DFT-LDA run on Co₆WTa (P6̄m2), -3% uniaxial strain along [0001] finished: density of states within about 0.2 eV of the Fermi level = 0.916 states/eV per atom
r2SCAN meta-GGA run on Cu₃Ni₂ (R3̄m), +3% uniaxial strain along [0001] finished: density of states within about 0.2 eV of the Fermi level = 0.617 states/eV per atom, spin polarisation near the Fermi level = -37.03 %
SevenNet-0 (machine-learned potential) run on Nb₃RuO₈ (R3̄) finished: shear modulus (Hill average) = 65.17 GPa, Young's modulus (Hill average) = 178.2 GPa, elastic constant C11 = 316.8 GPa, elastic constant C12 = 198.7 GPa, elastic constant C13 = 158.7 GPa, elastic constant C33 = 342.4 GPa
r2SCAN meta-GGA run on Ga₅PAs₄ (R3m), +1.5% biaxial strain in the (0001) plane finished: strain normal to the (0001) plane = -0.626 %
DFT-LDA run on AlGaO₃ (Cm), -2% biaxial strain in the (010) plane finished: mean electron mass = 0.31 m_e
PW91 run on MoSSe, sheet finished: calculated band gap = 0.0 eV
r2SCAN meta-GGA run on Cu₃Sr₂O₄Cl₂ (I4/mmm) (remark: doubtful) finished: density of states within about 0.4 eV of the Fermi level = 0.171 states/eV per atom, largest spin moment on one atom = 0.625 μB; vs observed: ordered moment = 0.8 μB (single crystal, for Cu, 10 K, neutron diffraction)
DFT (PBE) run on Ta₁₀Ge₃Si₃ (Fmm2), +3% uniaxial strain along [001] finished: volume = 17 Å³/atom